Formula; Space group; Case; measured; Theory; Calculated smallest valence-to-conduction band separation at the same k-point [eV]
CdI6Tl4; P4/mnc; using the r2SCAN-rVV10 relaxed structure; band gap 2.8 eV (direct); HISS; 2.77
HfO3Pb; Pbam; -; band gap 3.4 eV (perovskite, optical measurement); LDA; 2.62
HgCr2S4; Fd-3m; -; optical gap 1.4 eV (spinel, 298 K); LDA; 0.41
BiS2Tl; R-3m; -; band gap 0.4 eV; r2SCAN0; 1.74
scheelite CaO4W; -; geometry optimized with r2SCAN; -; G0W0@r2SCAN, plus r2SCAN's shift by spin-orbit coupling; 6.52
rock-salt BrLi; -; geometry optimized with r2SCAN; band gap 7.6 eV (NaCl structure); r2SCANh; 6.49
fangite (AsS4Tl3); -; -; band gap 1.8 eV; r2SCAN+rVV10; 1.73
Br2CuO2Sr2; I4/mmm; -; -; PBE0; 4.18